First-principles data

Q: What does HSE06 give for TiNb2RuN4 (P-3m1)?
A: The cell volume per atom is 10.2 Å³/atom.

Task: estimate the PBEsol result for triclinic SrCu2SiSSe3 (P1, triclinic).
Answer: lowest zone-centre optic mode frequency (negative when imaginary) 29.47 cm⁻¹

Q: What does PET-OMat-S (machine-learned potential) give for orthorhombic intermetallic ZrTa3Ga2 (Fmm2, orthorhombic)?
A: The formation enthalpy is -0.25 eV per atom.

Task: estimate the HSE12+SOC result for hexagonal WC (uniaxial strain ε = +2.4% along [0001]).
Answer: cell volume per atom 10.4 Å³/atom
As measured, unstrained WC (P-6m2) has a volume of 10.38 Å³/atom (diffraction).

Task: estimate the PBEsol result for rhombohedral intermetallic Ni2Ag3 (R-3m, rhombohedral).
Answer: lowest zone-centre optic mode frequency (negative when imaginary) 55.12 cm⁻¹

Task: estimate the r²SCAN result for orthorhombic ordered KAuSe1.5S0.5 (Amm2, orthorhombic).
Answer: conduction-band effective mass 0.66 mₑ

Q: What does r²SCAN give for trigonal magnesium boride Mg2B (P-3m1, trigonal)?
A: The cell volume per atom is 15.8 Å³/atom.

Q: What does MACE-MPA-0 (machine-learned potential) give for cubic manganese titanium fluoride MnTiF6 (Fm-3m, cubic)?
A: The cell volume per atom is 16.3 Å³/atom.